DFT results

crystal, symmetry, system, theory, remark, result, experiment
TiBrCl, P4/nmm, "(100) facet, 9.2 Å thin film", HSE06, -, ionization energy 5.1 eV, -
GeCrTe3, R-3, -, rev-vdW-DF2, -, lattice constant a 6.889 Å; c 20.32 Å; density 6.054 g cm⁻³; average nearest-neighbor distance ⟨dNN⟩ 2.610 Å; average layer spacing d_avg 6.773 Å, "a = 6.817, c = 20.532 Å (polycrystal, X-ray diffraction), density = 6.091 g/cm³ (trigonal, 293 K, calculated from X-ray cell)"
Ge5SiAsP5, Cm, -, LDA, doubtful, average electron effective mass 0.33 m₀, -
gallium scandium oxide (GaScO3), C2/m, -, PBE, -, average electron effective mass 0.43 m₀, -
PdPt7GeSi7, Pm, -, rev-vdW-DF2, -, electronic density of states near the Fermi level (within about 0.4 eV) 0.268 states/eV per atom, -
cubic Laves phase Zn2Mg, -, "substitutional scandium on the magnesium site (Sc_Mg), 1/8 substitution", r²SCAN, -, substitutional energy -0.9 eV, -
barium strontium titanium oxide (Ba2SrTi3O9), Pmm2, "neutral barium vacancy (V_Ba), 30-atom host supercell", r²SCAN, doubtful, net spin magnetization integrated over the cell 2 Bohr magnetons, -
cobalt nickel silicide (Co2NiSi6), P-3m1, "substitutional arsenic on the silicon site (As_Si) (next to 4 Co), 1/24 substitution", PET-OMat-S (machine-learned potential), -, substitutional energy 0.8 eV, -
HfTe2, P-3m1, "sheet, 3 layers", SCAN, -, computed band gap 0.0 eV, -
WSSe, Cm, "nanosheet, 1-layer", HSE06@PBE, -, electron affinity 3.3 eV, -
ordered Sc0.8In0.2N, C2/m, "(100) facet, 18.4 Å thin film", PET-MAD-S 1.6+D3(BJ) (machine-learned potential), -, γ_surf 3.9 J/m2, -
tin selenide (SnSe2), Fdd2, -, PBEsol, -, lattice constant a 8.206 Å; cell length b 8.233 Å; c 10.75 Å; density 5.059 g cm⁻³; average nearest-neighbor distance ⟨dNN⟩ 2.552 Å; Se–neighbour distance averaged over the 2 closest atoms 2.552 Å, "SnSe2 (trigonal, P-3m1): density = 6.01 g/cm³"
monoclinic ZrO2, P21/c, "(001) surface, 5.3 Å film", PBE, -, ionization energy 7.0 eV, -
intermetallic CoRhAl4, R-3m, "(11-20) facet, 6.1 Å thin film", PET-OMat-S (machine-learned potential), -, γ_surf 1.4 J/m2, -
Sb2Te3, R-3m, "nanosheet, 1-layer", HSE06, -, computed band gap 1.0 eV, bulk Sb2Te3 (R-3m): band gap = 0.28 eV
Al2InP2As, P3m1, -, PBEsol, -, bulk modulus B 75 GPa, -
Cd4S2SeTe, Pm, -, SCAN, -, computed maximum bandgap in the neighbourhood of the Fermi energy 0.589 eV; computed HOMO-LUMO gap 0.589 eV, -
intermetallic IrCoAl2, Fm-3m, -, LDA, -, electronic density of states near the Fermi level (within about 0.2 eV) 0.403 states/eV per atom; average vF 3.521 10⁵ m/s, -
orthorhombic Sb2Se3, Pnma, -, HSE06@PBE, -, computed Eg (direct) 1.283 eV, "smallest direct gap = 1.17 eV (orthorhombic, 298 K)"
intermetallic Mg10CdPb, P-62m, "(10-10) facet, 14.3 Å thin film", LDA, doubtful, electronic density of states near the Fermi level (within about 0.2 eV) 0.394 states/eV per atom, -
alpha-quartz SiO2, P3121, "(0001) surface, 9.1 Å film", PBEsol, -, ionization energy 8.4 eV, SiO2 (amorphous): ionisation energy = 9.4 eV
strontium hafnium telluride (SrHfTe6), Amm2, "nanosheet, 1-layer", PBE+D3(BJ), doubtful, workfunction 5.0 eV, -
layered alpha-AlLiO2, -, "(11-20) facet, 4.2 Å thin film", rigid-ion Morse (force field), -, γ_surf 2.7 J/m2, -
WO2, R3m, "sheet, 4 layers", PBE+D3(BJ), -, cleaving energy 0.5 J/m2, -